DFT results

V2WTa2 in R-3m by GGA-PBEsol → room-temperature resistivity 17.0 μΩ·cm
Mg2LiGaS4 in I-42m by r²SCAN → calculated minimum direct band gap 3.857 eV
2H-MoTe2 in P63/mmc by rev-vdW-DF2 → volume 25.6 Å3/atom [experiment: volume 24.96 Å³/atom (diffraction)]
ordered Sc0.5In0.5N in I41/amd, at a pressure of 7.5 GPa by r²SCAN (remark: without LO-TO splitting) → highest-frequency Γ mode without LO–TO splitting 547 cm-1